Within HSE06, a gallium atom occupying a carbon lattice site (site 1 of 2) in ReK3C4N4O2 (space group P-1, triclinic) (1 in every 8 substituted) is found to have a lattice constant a of 6.627 Å, a lattice constant b of 7.291 Å, a lattice constant c of 7.579 Å, a mean distance from the doped site to its nearest neighbour of 1.779 Å and a change in volume per atom of 4.874 %.

Within r2SCAN, Co substituting for Sb in famatinite Cu3SbS4 (space group I-42m) (1 in 4) is found to have a lattice constant a of 5.313 Å, a lattice constant c of 10.65 Å, a mean distance from the doped site to its 4 nearest neighbours of 2.214 Å and a change in volume per atom of -2.985 %.

Within r2SCAN, V2Ti2Ta3C7 (space group R-3m, rhombohedral) is found to have a lattice constant a of 3.078 Å and a lattice constant c of 52.41 Å.

Within r2SCAN, Cu5RuTi6 (space group Cmm2, orthorhombic) is found to have a lattice constant a of 4.371 Å, a lattice constant b of 13.15 Å, a lattice constant c of 5.952 Å, a density of 6.856 g/cm³, a mean distance to the nearest neighbour of 2.549 Å and a shortest distance between two atoms of 2.530 Å.

Within r2SCAN, AgBaSi (space group Immm, orthorhombic) is found to have a lattice constant a of 4.538 Å, a lattice constant b of 7.681 Å and a lattice constant c of 9.673 Å.

NiCu3Ca2As4 (space group P-4m2, tetragonal) was studied in r2SCAN, where its lattice constant a equals 4.170 Å and its lattice constant c equals 9.939 Å.

A copper atom occupying a silver lattice site in Ag2MgSiSe4 (space group I-42m, tetragonal) (Cu doping level: 25%) was studied in HSE06, where its lattice constant a equals 5.772 Å, its lattice constant c equals 11.76 Å, its mean distance from the doped site to its 4 nearest neighbours equals 2.471 Å and its change in volume per atom equals -3.144 %.

Zr2Al4C5 (space group R-3m, rhombohedral) was studied in r2SCAN, where its lattice constant a equals 3.341 Å and its lattice constant c equals 41.00 Å.

Within r2SCAN, a rhodium atom occupying a tantalum lattice site in TaKO3 (space group Pm-3m, cubic) (1 in every 8 substituted) is found to have a lattice constant a of 3.984 Å, a mean distance from the doped site to its 6 nearest neighbours of 1.982 Å and a change in volume per atom of -0.897 %.

Within r2SCAN, WZn2CuO6 (space group P1, triclinic) is found to have a lattice constant a of 4.904 Å, a lattice constant b of 5.329 Å and a lattice constant c of 5.355 Å.

Within PBEsol, an aluminum atom occupying a cobalt lattice site (next to 6 Co and 6 Ni) in Ni3Co5 (space group I-4m2, tetragonal) (1 in every 20 substituted) is found to have a lattice constant a of 3.480 Å, a lattice constant c of 13.82 Å, a mean distance from the doped site to its 12 nearest neighbours of 2.489 Å and a change in volume per atom of 0.569 %.

Ni4V3Si4 (space group Immm, orthorhombic) was studied in PBEsol, where its lattice constant a equals 3.604 Å, its lattice constant b equals 6.248 Å and its lattice constant c equals 11.74 Å.

A manganese atom occupying a copper lattice site in Sn4CuCo (space group P4/mmm, tetragonal) (1 in every 4 substituted) was studied in r2SCAN (remark: doubtful), where its lattice constant a equals 4.442 Å, its lattice constant c equals 6.318 Å, its mean distance from the doped site to its 8 nearest neighbours equals 2.762 Å and its change in volume per atom equals 1.087 %.

Within PBEsol, B-V2O5 (space group C2/c, monoclinic) is found to have a lattice constant a of 11.85 Å, a lattice constant b of 4.639 Å, a lattice constant c of 5.305 Å and a β of the conventional cell of 103.7 °. Experiment gives V2O5 (C2/c) a = 11.964, b = 4.699, c = 5.325 Å (powder, on the paper's own axes).

Within r2SCAN, a gold atom occupying a zinc lattice site in Zn2Mg2CsAs3 (space group Pmmm, orthorhombic) (1 in every 8 substituted) is found to have a lattice constant a of 4.224 Å, a lattice constant b of 4.358 Å, a lattice constant c of 10.96 Å, a mean distance from the doped site to its 8 nearest neighbours of 2.990 Å and a change in volume per atom of 0.659 %.

Ge substituting for Ga (9-fold site) in Mg2Ga (space group P31c) (1 in 18) was studied in PBEsol (remark: doubtful: the cells may differ in a second way, such as a distortion that only some of them made, so their differences needn't come from the stated change), where its lattice constant a equals 7.778 Å and its lattice constant c equals 6.747 Å.

Within r2SCAN, NiCoZr2Ge2 (space group Pmc21, orthorhombic) is found to have a lattice constant a of 3.880 Å, a lattice constant b of 7.275 Å, a lattice constant c of 6.564 Å, a density of 7.982 g/cm³, a mean distance to the nearest neighbour of 2.514 Å and a mean distance from Zr to its 16 nearest neighbours of 3.047 Å.

Within r2SCAN, Pb substituting for Sn in Hf2SnGeO8 (space group Cmm2) (1 in 4) is found to have a lattice constant a of 6.676 Å, a lattice constant b of 6.685 Å, a lattice constant c of 6.304 Å, a mean distance from the doped site to its 6 nearest neighbours of 2.152 Å and a change in volume per atom of 0.954 %.

Within r2SCAN, a silicon atom occupying an aluminum lattice site in AlMnF5 (space group Cmcm, orthorhombic) (1 in every 6 substituted) is found to have a lattice constant a of 3.595 Å, a lattice constant b of 9.919 Å, a lattice constant c of 9.487 Å, a mean distance from the doped site to its 6 nearest neighbours of 1.694 Å and a change in volume per atom of 0.416 %.

Within r2SCAN, Mo substituting for Ta in Ti5Ta (space group P-62m) (1 in 6) is found to have a lattice constant a of 5.066 Å, a lattice constant c of 4.695 Å, a mean distance from the doped site to its 12 nearest neighbours of 2.882 Å and a change in volume per atom of -0.533 %.

A platinum atom occupying a silver lattice site (next to 5 Ag and 7 Au) in Ag5Au7 (space group C2/m, monoclinic) (1 in every 15 substituted) was studied in r2SCAN, where its lattice constant a equals 5.016 Å, its lattice constant b equals 8.699 Å, its lattice constant c equals 9.682 Å, its mean distance from the doped site to its 12 nearest neighbours equals 2.888 Å and its change in volume per atom equals -0.402 %.

A titanium atom occupying an yttrium lattice site in Sn9Y2Mg (space group P4/mmm, tetragonal) (1 in every 4 substituted) was studied in r2SCAN, where its lattice constant a equals 4.648 Å, its lattice constant c equals 14.10 Å, its mean distance from the doped site to its 12 nearest neighbours equals 3.294 Å and its change in volume per atom equals -1.472 %.

Within r2SCAN, GaFe8NbTa2 (space group P3m1, trigonal) (remark: doubtful) is found to have a lattice constant a of 4.740 Å and a lattice constant c of 7.963 Å.

Within r2SCAN, FeCs4O3 (space group P-1, triclinic) is found to have a lattice constant a of 7.048 Å, a lattice constant b of 7.117 Å and a lattice constant c of 10.02 Å.

Within r2SCAN, InZn2Sc3 (space group P4/mmm, tetragonal) is found to have a lattice constant a of 3.334 Å, a lattice constant c of 10.65 Å, a density of 5.339 g/cm³, a mean distance to the nearest neighbour of 2.912 Å and a shortest distance between two atoms of 2.851 Å.

Within r2SCAN, an aluminum atom occupying a tin lattice site in Sn2In2AgAu7 (space group C2/m, monoclinic) (1 in every 4 substituted) is found to have a lattice constant a of 5.558 Å, a lattice constant b of 5.558 Å, a lattice constant c of 17.39 Å, a mean distance from the doped site to its 5 nearest neighbours of 2.790 Å and a change in volume per atom of -1.308 %.

ZrTe3 (space group P21/m, monoclinic) was studied in r2SCAN+D3(BJ), where its lattice constant a equals 5.892 Å, its lattice constant b equals 3.944 Å, its lattice constant c equals 10.22 Å, its density equals 6.691 g/cm³, its mean distance to the nearest neighbour equals 2.887 Å and its mean distance from Zr to its 8 nearest neighbours equals 3.010 Å. Measurements on ZrTe3 (P21/m) find a = 5.89, b = 3.93, c = 10.09 Å (monoclinic ZrTe3 chain structure, on the paper's own axes) and a density of 6970 kg/m³.

Sc3AsTe3 (space group P21/m, monoclinic) was studied in r2SCAN, where its lattice constant a equals 8.200 Å, its lattice constant b equals 4.037 Å, its lattice constant c equals 11.45 Å, its density equals 5.190 g/cm³, its mean distance to the nearest neighbour equals 2.821 Å and its β of the conventional cell equals 90.04 °.

Within r2SCAN, a zinc atom occupying a copper lattice site (next to 8 Al and 3 Ni) in Al9Cu4Ni2 (space group P-3m1, trigonal) (1 in every 12 substituted) is found to have a lattice constant a of 4.097 Å, a lattice constant c of 14.70 Å, a mean distance from the doped site to its 11 nearest neighbours of 2.623 Å and a change in volume per atom of 0.550 %.

As substituting for Si (site 1 of 6) in SnGe3Si6 (space group Imm2) (1 in 18) was studied in r2SCAN, where its lattice constant a equals 3.969 Å, its lattice constant b equals 3.973 Å, its lattice constant c equals 28.13 Å, its mean distance from the doped site to its 4 nearest neighbours equals 2.460 Å and its change in volume per atom equals 0.205 %.

A (100) film of NiTiSi2 (around 11 Å in thickness, indices relative to the ordered structure's axes) was studied in PBEsol, where its lattice constant a equals 3.564 Å, its lattice constant b equals 8.192 Å, its mean distance to the nearest neighbour equals 2.396 Å and its height between the outermost atoms equals 9.156 Å.

Rh substituting for Ge in MnGaGe (space group P4/nmm) (1 in 8) was studied in r2SCAN, where its lattice constant a equals 4.068 Å, its lattice constant c equals 5.862 Å, its mean distance from the doped site to its 9 nearest neighbours equals 2.597 Å and its change in volume per atom equals 1.409 %.